How well do first-principles methods describe C10H18Br2N4S2Sn (P-1)?

### Volume
| source | value | notes |
|---|---|---|
| r2SCAN+D3(BJ) | 11.13 Å³/atom | calculated |
| MACE-MPA-0+D3(BJ) (machine-learned potential) | 12.02 Å³/atom | calculated |
| PET-OMAD-S+D3(BJ) (machine-learned potential) | 10.61 Å³/atom | calculated |
| rVV10 | 11.22 Å³/atom | calculated |
| r2SCAN+D3(BJ)-ATM | 11.31 Å³/atom | calculated |
| PET-MAD-S 1.6+D3(BJ) (machine-learned potential) | 11.33 Å³/atom | calculated |
| PET-OMat-S+D3(BJ) (machine-learned potential) | 11.47 Å³/atom | calculated |
| expt. | 11.75 Å³/atom | 293 K, diffraction |